compound & space group & system & method & remark & result & lab value \\
\hline
Mg3ZnGe2O8 & R-3m & - & DFT-PBEsol & - & lowest optical phonon frequency at Γ (imaginary shown as negative) 138.9 cm⁻¹; one-third of the trace of the high-frequency dielectric tensor 3.746; mean phonon thermal conductivity κph at a temperature of 300 K 16.86 W/(m K); in-plane (⊥ c) lattice thermal conductivity at 300 K 17.15 W/(m K); lattice thermal conductivity in the c direction at 300 K 16.29 W/(m K); average κL at 300 K (isotopically pure) 17.34 W/(m K) & - \\
BaGe₆Ir₂Sr & Amm2, No. 38 & - & optB88-vdW & - & average DOS within approximately ±0.2 eV of the Fermi level 0.372 states/eV per atom & - \\
AlO₆RuSr₂ & Fm-3m, No. 225 & +1% biaxial strain in the (001) plane & DFT-HSE06 & not the ground state & net magnetization 0.30 μB per atom & - \\
HfNb2 & P-6m2 & - & rev-vdW-DF2 & - & V/N 19.3 Å³ per atom & - \\
Hg₄SSe₂Te & P-4m2, No. 115 & - & PET-OMat-S (machine-learned potential) & - & shear modulus (VRH average) 13.68 GPa; VRH Young's modulus 36.81 GPa; elastic constant C11 64.24 GPa; elastic constant C12 21.06 GPa; elastic constant C13 34.91 GPa; elastic constant C33 47.33 GPa & - \\
ordered Nb₀.₂₅Ta₀.₇₅ & Immm, No. 71 & at 8 GPa & DFT (LDA) & - & V/N 16.6 Å³ per atom & - \\
BiCuSn & P6₃mc, No. 186 & - & DFT-HSE06 & - & bulk modulus B 42 GPa & - \\
NbPd₃W₂ & P4/mmm, No. 123 & - & DFT-PBEsol & - & bulk modulus B 256 GPa & - \\
Au₂F₅OP & Imm2, No. 44 & on the lattice of Ag2POF5 & DFT-PBEsol & - & average nearest-neighbor distance 1.740 angstrom & - \\
Al₃Pt & Cmcm, No. 63 & - & DFT-HSE06 & - & average DOS within approximately ±0.2 eV of the Fermi level 0.172 states/eV per atom & - \\
RuAsSe & P21/c & on the lattice of FeAsSe & DFT-r2SCAN & - & computed min. direct gap 1.229 eV & - \\
BaSi2 & I41/amd & - & PBEsol+SOC & - & average DOS within approximately ±0.2 eV of the Fermi level 0.313 states/eV per atom & - \\
Al₄AuCu₃ & P4/mmm, No. 123 & on the lattice of Rh3AuAl4 & HISS+SOC & - & average DOS within approximately ±0.2 eV of the Fermi level 0.251 states/eV per atom & - \\
Mg3Pd6Ag2Au & C2/m & - & DFT-r2SCAN & - & computed E_gap 0.00 eV & - \\
TiSnO4 & I41md & - & r²SCAN+D3(BJ)-ATM & - & computed E_gap 2.21 eV & - \\
MgO₂V & C2/m, No. 12 & +1% uniaxial strain along [100] & PBEsol+U & - & max. atomic spin moment ms 2.617 Bohr magnetons & - \\
AgBa₂Br₆Rb & R3, No. 146 & - & MACE-MPA-0 (machine-learned potential) & - & elastic constant C44 4.13 GPa; νH 0.406; isotropic aggregate VP 2.350 km/s; speed of sound (shear waves, polycrystal) 0.935 km/s; ΘD (elastic) 90.96 K & - \\
BaNiO₃ (barium nickelate) & P6₃mc, No. 186 & -3% uniaxial strain along [11-20] & DFT-PBEsol & - & lowest optical phonon frequency at Γ (imaginary shown as negative) 16.20 cm⁻¹ & - \\
ordered AlP₀.₅Sb₀.₅ & R-3m, No. 166 & - & DFT-r2SCAN & - & average DOS within approximately ±0.2 eV of the Fermi level 0.326 states/eV per atom & - \\
rocksalt indium(III) phosphide & - & - & GFN1-xTB (tight binding) & without LO-TO splitting & highest phonon wavenumber at q = 0 (without LO–TO splitting) 237 cm⁻¹ & InP (zinc blende (B3), F-43m): highest zone-centre phonon 306.9 cm⁻¹ (confocal micro-Raman) \\
GaInN₃Sc & Imm2, No. 44 & - & DFT (LDA) & doubtful: it includes the strain energy of another functional's geometry & E_form -0.82 eV per atom & - \\
cristobalite-type BPO4 & I-4 & at 12 GPa & PET-OMAD-S (machine-learned potential) & - & bulk modulus B 101 GPa & BPO4 (I-4): bulk modulus 56 GPa (powder, high-pressure X-ray diffraction) \\
F₆MgRb₂Zn & Fm-3m, No. 225 & - & PET-MAD-S 1.6 (machine-learned potential) & - & shear modulus (VRH average) 44.60 GPa; VRH Young's modulus 112.0 GPa; elastic constant C11 128.9 GPa; elastic constant C12 49.94 GPa; elastic constant C44 48.39 GPa; νH 0.255 & - \\
O₆RuSr₂Tl & Fm-3m, No. 225 & - & SCAN+rVV10 & not the ground state & net magnetization 0.30 μB per atom & - \\